DFT results

| Crystal | Symmetry | System | Functional | Remark | Result | experiment |
|---|---|---|---|---|---|---|
| monoclinic Sn₄SSe₃ | Pm | - | rev-vdW-DF2 | doubtful | lattice constant a 4.462 Å | - |
| trigonal ZrPtS₂Se₂ | P3m1 | - | PBE+D3(BJ) | - | lattice constant a 3.673 Å; lattice constant c 11.22 Å; density 6.440 g/cm³; mean distance to the nearest neighbour 2.536 Å | - |
| trigonal SnSiGe₂ | P3m1 | uniaxial strain ∥ [11̄00]: +2.4% | DFT-PBE | - | lattice constant a 4.240 Å; lattice constant c 13.68 Å; density 4.626 g/cm³; mean distance to the nearest neighbour 2.509 Å; shortest distance from Ge to its first shell of neighbours 2.440 Å; longest distance from Ge to its first shell of neighbours 2.685 Å | - |
| monoclinic ZrTa₄C₅ | C2/m | (001) in-plane biaxial strain of +2.4% | DFT-PBE | - | lattice constant a 10.86 Å; lattice constant b 3.271 Å; lattice constant c 7.780 Å; density 12.16 g/cm³; mean distance to the nearest neighbour 2.240 Å; shortest distance from Zr to its first shell of neighbours 2.296 Å | - |
| trigonal TaNb₃S₄Se₄ | P3m1 | - | PBE+D3(BJ) | - | lattice constant a 3.364 Å; lattice constant c 24.44 Å; density 6.265 g/cm³; mean distance to the nearest neighbour 2.518 Å; shortest distance from Se to its first shell of neighbours 2.582 Å; longest distance from Se to its first shell of neighbours 2.604 Å | - |
| hcp Cu | P63/mmc | +1.6% biaxial strain in the (0001) plane | DFT-PBEsol | - | lattice constant a 2.564 Å; lattice constant c 4.076 Å; density 9.090 g/cm³; mean distance to the nearest neighbour 2.519 Å; shortest distance from Cu to its first shell of neighbours 2.519 Å; longest distance from Cu to its first shell of neighbours 2.564 Å | unstrained Cu (fc cubic, Fm-3m): density 8.96 g/cm³ (293 K) |
| orthorhombic PtNi₂ | Immm | uniaxial strain ∥ [100]: -2% | DFT-PBEsol | - | lattice constant a 2.579 Å; lattice constant b 3.602 Å; lattice constant c 7.749 Å; density 14.41 g/cm³; mean distance to the nearest neighbour 2.541 Å; shortest distance from Pt to its first shell of neighbours 2.554 Å | - |
| monoclinic Sn₂GeSiO₈ | C2 | - | DFT-PBEsol | - | lattice constant a 7.039 Å; lattice constant b 7.027 Å; lattice constant c 7.668 Å; density 4.081 g/cm³; mean distance to the nearest neighbour 1.741 Å; β of the conventional cell 90.36 ° | - |
| TaNbTiN3 | P-6m2 | -1% uniaxial strain along [11-20] | DFT-PBE | - | lattice constant a 2.967 Å; lattice constant c 16.36 Å; density 9.751 g/cm³; mean distance to the nearest neighbour 2.172 Å; shortest distance from Ta to its first shell of neighbours 2.173 Å; longest distance from Ta to its first shell of neighbours 2.217 Å | - |
| monoclinic Bi₂Sb₂Se₃Te₃ | C2/m | - | DFT-PBEsol | - | lattice constant a 19.93 Å; lattice constant b 4.194 Å; lattice constant c 7.229 Å; density 7.091 g/cm³; mean distance to the nearest neighbour 2.885 Å; β of the conventional cell 96.64 ° | - |
| diamond cubic tin | - | under an applied pressure of 6 GPa | DFT-PBEsol | - | lattice constant a 6.303 Å; density 6.297 g/cm³; mean distance to the nearest neighbour 2.729 Å; shortest distance from Sn to its first shell of neighbours 2.729 Å; longest distance from Sn to its first shell of neighbours 2.729 Å; change in volume -10.45 % | Sn (Fd-3m) at ambient pressure: a = 6.49 Å (293 K, semiconducting tin); Sn (α-Sn, Fd-3m) at ambient pressure: density 5765 kg/m³ (274 K) |
| stannite Cu₂CdSnTe₄ | - | under an applied pressure of 1 GPa | DFT-PBEsol | - | lattice constant a 6.162 Å; lattice constant c 12.20 Å; density 6.228 g/cm³; mean distance to the nearest neighbour 2.602 Å | Cu2CdSnTe4 (tetragonal, I-42m) at ambient pressure: a = 6.198, c = 12.256 Å, density 6.1318 g/cm³ (calculated from lattice parameters, X-ray diffraction) |
| orthorhombic CaCuOS | Pmmm | - | DFT-PBE | - | lattice constant a 3.689 Å; lattice constant b 4.069 Å; lattice constant c 4.470 Å; density 3.753 g/cm³; mean distance to the nearest neighbour 2.263 Å; shortest distance from Ca to its first shell of neighbours 2.746 Å | - |
| LiMoSO | R3m | at 10 GPa | DFT-PBEsol | - | lattice constant a 2.910 Å; lattice constant c 17.72 Å; density 5.785 g/cm³; mean distance to the nearest neighbour 2.100 Å; shortest distance from O to its first shell of neighbours 1.931 Å; longest distance from O to its first shell of neighbours 2.189 Å | - |
| orthorhombic WCoPtNi | Pmmm | - | DFT-PBEsol | - | lattice constant a 3.525 Å; lattice constant b 3.718 Å; lattice constant c 3.862 Å; density 16.29 g/cm³; mean distance to the nearest neighbour 2.562 Å; shortest distance from W to its first shell of neighbours 2.562 Å | - |
| monoclinic Al₃SbP₂ | Cc | - | DFT-PBE | - | lattice constant a 7.018 Å; lattice constant b 12.18 Å; lattice constant c 7.003 Å; density 3.109 g/cm³; mean distance to the nearest neighbour 2.431 Å; β of the conventional cell 109.2 ° | - |
| Ba3Ti2SnO9 | P4/mmm | at 12 GPa | DFT-PBE | - | lattice constant a 3.993 Å; lattice constant c 11.94 Å; density 6.718 g/cm³; mean distance to the nearest neighbour 2.138 Å; shortest distance from Ti to its first shell of neighbours 1.939 Å; longest distance from Ti to its first shell of neighbours 1.996 Å | - |
| cubic Zr₃Cu | Pm3̄m | uniaxial strain ∥ [111]: -1.5% | DFT (r2SCAN) | - | lattice constant a 4.298 Å; density 7.054 g/cm³; mean distance to the nearest neighbour 3.018 Å; shortest distance from Cu to its first shell of neighbours 3.018 Å; longest distance from Cu to its first shell of neighbours 3.061 Å; mean transverse strain 0.612 % | - |
| Li3AlAs2Mo2O14 | P-1 | -2.4% uniaxial strain along [001] | DFT-PBE | - | lattice constant a 5.266 Å; lattice constant b 5.517 Å; lattice constant c 9.359 Å; density 4.048 g/cm³; mean distance to the nearest neighbour 1.800 Å; shortest distance from Li to its first shell of neighbours 2.055 Å | Li3AlAs2Mo2O14 (P-1): a = 5.213, b = 5.426, c = 9.474 Å (single crystal, 298 K, single-crystal X-ray diffraction, on the paper's own axes) |
| trigonal PbGe₂SnTe₅ | P3m1 | (0001) in-plane biaxial strain of +1% | rev-vdW-DF2 | - | lattice constant a 4.317 Å; lattice constant c 16.98 Å; density 6.719 g/cm³; mean distance to the nearest neighbour 2.978 Å; shortest distance from Pb to its first shell of neighbours 3.047 Å; longest distance from Pb to its first shell of neighbours 3.047 Å | - |
| SrZrC2I2 | Cm | +0.8% biaxial strain in the (001) plane | PBE+D3(BJ) | - | lattice constant a 7.299 Å; lattice constant b 3.888 Å; lattice constant c 10.38 Å; density 5.159 g/cm³; mean distance to the nearest neighbour 2.277 Å; shortest distance from Zr to its first shell of neighbours 2.194 Å | - |
| tetragonal Ca₂CrO₄ | I4/mmm | (001) in-plane biaxial strain of +3% | DFT-PBE | - | lattice constant a 3.826 Å; lattice constant c 11.81 Å; density 3.768 g/cm³; mean distance to the nearest neighbour 2.018 Å; shortest distance from Ca to its first shell of neighbours 2.252 Å; longest distance from Ca to its first shell of neighbours 2.252 Å | - |
| rock-salt PbSe | Fm-3m | - | DFT-PBE | - | lattice constant a 6.218 Å; density 7.905 g/cm³; mean distance to the nearest neighbour 3.109 Å | a = 6.124 Å (cubic, 299 K), density 8.15 g/cm³ (300 K) |
| B20 manganese monosilicide | - | uniaxial strain ∥ [111]: -0.8% | DFT (LDA) | - | lattice constant a 4.428 Å; density 6.353 g/cm³; mean distance to the nearest neighbour 2.241 Å; shortest distance from Mn to its first shell of neighbours 2.231 Å; longest distance from Mn to its first shell of neighbours 2.729 Å; mean transverse strain 0.168 % | unstrained MnSi (P213): a = 4.56 Å, density 5.9 g/cm³ (288 K) |